DFT results

ZnCd2In3P3Se3 in Cm by PET-MAD-S 1.6 (machine-learned potential) -> volume 26 Å³/atom
rhombohedral potassium niobate in R3m, No. 160 by MVS -> mean electron effective mass 0.89 m_e
tetragonal SrYSe₂F in P4/nmm, No. 129 by HSE -> volume 24 Å³/atom
montroydite (mercury(II) oxide) in Pnma, No. 62, Ge_Hg center, 1/16 substitution by rVV10 (remark: doubtful) -> calculated widest gap near the Fermi level 0.217 eV; vs lab value: undoped HgO (Pnma): band gap = 2.2 eV (at an unstated temperature)
rhombohedral titanium ditelluride in R-3m, No. 166, Te_Ti× center, 36-atom host supercell by HSE12s -> density of states within about 0.4 eV of the Fermi level 0.296 states/eV per atom
Ca2Ga3Al in Cm, (010) surface, 6.7 Å film by OFR2 (remark: doubtful) -> density of states within about 0.2 eV of the Fermi level 0.540 states/eV per atom
Rb₂YScS₄, thin (11-20)-oriented layer, around 8 Å in thickness by MS0 -> electron affinity 1.9 eV
cubic PtNiAl₂ in Fm-3m, No. 225 by GGA-PBEsol -> elastic constant C44 102.0 GPa, Poisson's ratio (Hill average) 0.382
trigonal HfTaN₂ in P-3m1, No. 164, (10-10) surface plane, thickness t = 5.2 Å by HSE -> calculated band gap 0.0 eV
hexagonal TiRh₃ in P6₃/mmc, No. 194, Ru_Rh center, 1/18 substitution by r2SCAN+rVV10 -> substitution energy 0.6 eV
NbMoCu2Al8 in P312, neutral Cu vacancy (next to 9 Al and 3 Mo), 36-atom cell, from the pure elements by GGA-PBEsol -> formation energy 1.5 eV
rhombohedral Zn₂In₃AlO₈ in R-3m, No. 166, Al_In× center, 28-atom supercell, referenced to the pure elements by HSE (remark: doubtful: it includes the strain energy of another functional's geometry) -> formation energy -3.7 eV